DFT results

When ordered MgS<sub>0.75</sub>Te<sub>0.25</sub> [P3m1, No. 156] is calculated with PBEsol (remark: without LO-TO splitting), the ω<sub>max</sub>(Γ) is 384 cm⁻¹.
When InGaNAs [P3m1, No. 156] is calculated with r2SCAN+rVV10, the mean atomic volume is 18.9 Å³/atom.
We ran PBEsol on Mg3ZnO4 [R-3m] and found that its E<sub>form</sub> is -2.42 eV/atom.
When GaVC2 [R3m] (on the lattice of AlVC2) is calculated with PBE (remark: without LO-TO splitting), the ω<sub>max</sub>(Γ) is 795 cm⁻¹.
When Pt<sub>2</sub>NiPdGe<sub>2</sub>Si<sub>2</sub> [Pm, No. 6] (applied [100]–[001] shear of +2.25%) is calculated with PBEsol, the near-Fermi-level density of states (DOS, window half-width ≈ 0.2 eV) is 0.294 states/eV per atom, the strain energy E<sub>s</sub> is 2.378 meV per atom and the stress in shear is 2.285 GPa.
We ran WC on HgAg<sub>6</sub>Cl<sub>8</sub> [Fm-3m, No. 225] (remark: doubtful: it includes the strain energy of another functional's geometry) and found that its E<sub>form</sub> is -0.46 eV/atom.
We ran MACE-MPA-0 (machine-learned potential) on ordered ZnS<sub>0.5</sub>Se<sub>0.375</sub>Te<sub>0.125</sub> [P3m1, No. 156] and found that its frequency of the lowest Γ-point optical mode (negative values denote imaginary frequencies) is 23.89 cm⁻¹.
When CoZn2O3 [Cmc21] (no spin) is calculated with revTPSS, the near-Fermi-level density of states (DOS, window half-width ≈ 0.4 eV) is 0.428 states/eV per atom.
Measurements on LiAlO2 (P41212) at ambient pressure find a volume of 10.52 Å³/atom (diffraction). When α-LiAlO<sub>2</sub> (external pressure of 3 GPa) is calculated with rigid-ion Morse (force field), the mean atomic volume is 7.8 Å³/atom.
When IrAgCd<sub>4</sub>Al<sub>2</sub> [R3m, No. 160] (external pressure of 10 GPa) is calculated with PBEsol, the mean atomic volume is 17.4 Å³/atom.
When Hf<sub>4</sub>CrCN<sub>4</sub> [R3m, No. 160] (fixed Hf<sub>4</sub>TiCN<sub>4</sub> cell) is calculated with PBE, the near-Fermi-level density of states (DOS, window half-width ≈ 0.2 eV) is 0.257 states/eV per atom, the spin polarization ratio near the Fermi energy is -9.83 % and the largest on-site spin moment is 2.333 μ_B.
We ran PBE on BaTi<sub>2</sub>SnO<sub>6</sub> [Fm-3m, No. 225] (fixed PbTi<sub>2</sub>SnO<sub>6</sub> cell) (remark: doubtful) and found that its directional harmonic mean hole mass ⟨1/m<sub>h</sub>*⟩⁻¹ is 0.833 m_0.
We ran PBEsol on CSi2O6 [C2] and found that its frequency of the lowest Γ-point optical mode (negative values denote imaginary frequencies) is 131.3 cm⁻¹ and its average high-frequency dielectric constant is 2.792.
We ran PW91 on Mg<sub>3</sub>CdHg<sub>2</sub>Te<sub>6</sub> [Pm, No. 6] and found that its CBM effective mass is 0.06 m_0.
We ran r2SCAN on a freestanding sheet of BeSiCSe (fixed BeSiCTe cell) (remark: doubtful) and found that its CBM depth below vacuum is 4.29 eV.
When NiAs<sub>2</sub>O<sub>4</sub> [P4<sub>2</sub>/mbc, No. 135] is calculated with LDA (remark: doubtful: it includes the strain energy of another functional's geometry), the E<sub>form</sub> is -1.13 eV/atom.
When Y<sub>2</sub>AlN<sub>3</sub> [P-3m1, No. 164] (external pressure of 8 GPa) is calculated with LDA, the mean atomic volume is 11.5 Å³/atom.
We ran LDA on SnPb<sub>3</sub>Si [R3m, No. 160] and found that its E<sub>form</sub> is 0.33 eV/atom.
When Pt<sub>2</sub>AgCu<sub>5</sub> [Cmmm, No. 65] (+1.5% biaxial strain parallel to (010)) is calculated with PBEsol, the mean atomic volume is 13.1 Å³/atom.
When BiNiO<sub>3</sub> [R3c, No. 161] is calculated with PET-OMAD-S (machine-learned potential) (remark: without LO-TO splitting), the ω<sub>max</sub>(Γ) is 544 cm⁻¹.
When CoNi<sub>3</sub>O<sub>4</sub> [Cmmm, No. 65] ([001] axis strained uniaxially by +2%) is calculated with AM05, the near-Fermi-level density of states (DOS, window half-width ≈ 0.2 eV) is 1.452 states/eV per atom, the spin polarization ratio near the Fermi energy is -52.61 % and the largest on-site spin moment is 2.472 μ_B.
We ran LDA on ordered Mg<sub>0.5</sub>Zn<sub>0.5</sub>S<sub>0.5</sub>Se<sub>0.5</sub> [R3m, No. 160] and found that its B<sub>0</sub> is 85 GPa.
We ran AM05 on cubic SrTiO3 [Pm-3m] (-1.5% uniaxial strain along [001], other dimensions held) and found that its frequency of the lowest Γ-point optical mode (negative values denote imaginary frequencies) is -91.85 cm⁻¹.
We ran r2SCAN on CoV2RuO6 [R3] (-1% biaxial strain in the (0001) plane) (remark: doubtful) and found that its mean atomic volume is 9.9 Å³/atom.
We ran r2SCAN on GeSiO4 [P-6m2] and found that its mean atomic volume is 18.8 Å³/atom.
Measurements on Mn (I-43m) find a volume of 12.21 Å³/atom (298 K, diffraction). When epsilon-Mn is calculated with MACE-MPA-0 (machine-learned potential), the mean atomic volume is 11.0 Å³/atom.
We ran PET-OMat-S (machine-learned potential) on InGa2BSb4 [P3m1] and found that its elastic stiffness constant C<sub>44</sub> is 5.50 GPa.
We ran PBE on ScInO<sub>3</sub> [R32, No. 155] and found that its frequency of the lowest Γ-point optical mode (negative values denote imaginary frequencies) is 147.4 cm⁻¹.
We ran r2SCAN on KCuH<sub>2</sub>O<sub>2</sub> [C2, No. 5] (external pressure of 10 GPa) and found that its CBM effective mass is 0.70 m_0.
When Mg<sub>2</sub>NCl [R-3m, No. 166] (applied [11-20]–[1-100] shear of +3%) is calculated with LDA (remark: doubtful), the directional harmonic mean hole mass ⟨1/m<sub>h</sub>*⟩⁻¹ is 0.661 m_0.
We ran PBEsol on ordered Hf<sub>0.25</sub>Zr<sub>0.5</sub>Ti<sub>0.25</sub>N [Pmm2, No. 25] (ε<sub>biax</sub> = +2% in the (001) plane, all other strains zero) (remark: doubtful: the k-mesh, or the interpolation on it, may be too coarse) and found that its near-Fermi-level density of states (DOS, window half-width ≈ 0.2 eV) is 0.304 states/eV per atom.
In experiments on unstrained BAs (F-43m), the volume is 13.63 Å³/atom (diffraction). When w-BAs (-2% biaxial strain parallel to (0001)) is calculated with GFN1-xTB (tight binding), the mean atomic volume is 12.6 Å³/atom.